## Al1 Ga1 O6 Sc2 (Cm), (010) biaxial strain, ε = -1.2%
PET-OMat-S (machine-learned potential) results
E(ε) − E(0): 3.545 meV per atom
direction-averaged in-plane stress σ_ip (positive for tension): -4.257 GPa

## Cs1 Ga1 O1 Se1 (Pmm2), at 2 GPa
DFT (PBE) results
density of states within about 0.2 eV of the Fermi energy: 0.191 states/eV per atom
⟨v_F⟩: 3.340 10⁵ m/s

## Ag1 F1 (Pm-3m), (001) biaxial strain, ε = +2%
PET-OMat-S (machine-learned potential) results
volume per atom: 14.1 Å³/atom
observed: unstrained Ag1 F1 (Fm-3m): volume = 14.89 Å³/atom (diffraction)

## Au1 O2 (I41/amd)
MACE-MPA-0 (machine-learned potential) results
softest optical mode frequency at q = 0 (negative if unstable): 118.2 1/cm

## Ge1 Se1 Sn1 Te1 (Pmn21), uniaxial strain ∥ [001]: +2%
HSE06@PBE results
theoretical E_g: 0.67 eV

## Mg1 Sn3 (P63/mmc)
DFT (PBEsol) results
remark: doubtful: the k-mesh, or the interpolation on it, may be too coarse
density of states within about 0.2 eV of the Fermi energy: 0.541 states/eV per atom

## Cl4 Tl2 Zn1 (P21)
DFT (PBE) results
enthalpy of formation: -1.14 eV/atom

## Ag1 Au1 Cu1 Sn1 (P3m1), (0001) biaxial strain, ε = -2%
r2SCAN meta-GGA results
perpendicular strain ε_⊥ along the (0001) normal: 2.136 %

## AuSn (P3m1)
DFT-LDA results
remark: doubtful: it includes the strain energy of another functional's geometry
enthalpy of formation: 0.01 eV/atom
observed: AuSn (P63/mmc): formation enthalpy = -30.5 kJ/mol (at 273 K, by metal solution calorimetry)

## MnP-type FeAs, +2.4% (010) biaxial strain, out-of-plane dimension fixed
WC results
remark: doubtful
density of states within about 0.2 eV of the Fermi energy: 0.289 states/eV per atom

## Ge4 Sn1 (C2/m)
PET-OMAD-S (machine-learned potential) results
volume per atom: 25.0 Å³/atom

## Ga2 H2 Pb1 (P-3m1)
DFT (PBEsol) results
remark: doubtful
free-carrier plasma energy averaged over all directions: 3.304 eV
direction-averaged ρλ: 32.69 10⁻¹⁶ Ω m²
bulk resistivity × MFP, c direction: 65.53 10⁻¹⁶ Ω m²

## alpha-SnO
r²SCAN+rVV10 results
density of states within about 0.2 eV of the Fermi energy: 0.037 states/eV per atom
arithmetic mean of the Voigt and Reuss shear moduli: 30.42 GPa
Hill Young's modulus E_H: 74.73 GPa
elastic stiffness coefficient c11: 109.1 GPa
elastic stiffness coefficient c12: 94.43 GPa
elastic stiffness coefficient c13: 14.70 GPa

## H2CdGeO4 (Pm), +1% biaxial strain in the (001) plane
DFT (PBEsol) results
lattice parameter along the a axis: 4.623 Å
b-axis length: 3.063 Å
length of lattice vector c: 5.110 Å
crystallographic density D_x: 5.769 g/cm^3
⟨d_NN⟩: 1.403 Å
longest center-to-vertex distance in the Cd coordination polyhedron: 2.831 Å

## 2H-AlN, uniaxial strain ∥ [11-20]: -3%
DFT (PBE) results
remark: without LO-TO splitting
highest-frequency Γ mode without LO–TO splitting: 716 1/cm
observed: AlN (F-43m): highest zone-centre phonon = 646 cm⁻¹ (film, infrared spectroscopic ellipsometry)

## C5 Ge1 Si4 (I-4m2)
DFT (PBEsol) results
enthalpy of formation: -0.14 eV/atom